## Ni₂CuAl₃ [Cmmm], at 10 GPa
hybrid DFT (HSE06) results
volume per atom: 12 Å³ per atom

## B2 CoGa [Pm-3m]
WC results
volume per atom: 12 Å³ per atom
lab value: volume = 11.98 Å³/atom (diffraction)

## Ag₂CuAl₉ [P-3m1]
DFT (r2SCAN) results
remark: doubtful
density of electronic states g(E) within roughly 0.4 eV on either side of the Fermi level: 0.304 states/eV per atom

## ordered In₀.₄Ga₀.₄Al₀.₂Sb [R3m]
CAM-B3LYP+SOC results
calculated band gap Eg: 2.2 eV